DFT results

rhombohedral antimony triselenide by vdW-DF-cx -> volume 27 Å³/atom; vs observed: Sb2Se3 (Pnma): volume = 26.92 Å³/atom (diffraction)
Sn4S5Se3 [Cm, no. 8], Cm site ordering, fraction of unlike pairs = 33% by LDA -> volume 23 Å³/atom
perovskite potassium cobalt trifluoride [Pm-3m, no. 221] by LDA -> volume 12 Å³/atom; vs observed: volume = 13.49 Å³/atom (diffraction)
In3Ga3N2As4 [Pm, no. 6] by PBEsol -> volume 21 Å³/atom
hexagonal-diamond Ge [P63/mmc] by PBEsol -> volume 23 Å³/atom; vs observed: Ge (Fd-3m): volume = 22.63 Å³/atom (diffraction)
GaB5N4P2 [Amm2], at 3 GPa by PBE+D3(BJ) -> volume 11 Å³/atom
TlNiSnO4 [P-3m1, no. 164] by PBE+U -> volume 15 Å³/atom
SnSi5C6 [C2], at 15 GPa by PET-OMat-S (machine-learned potential) -> volume 11 Å³/atom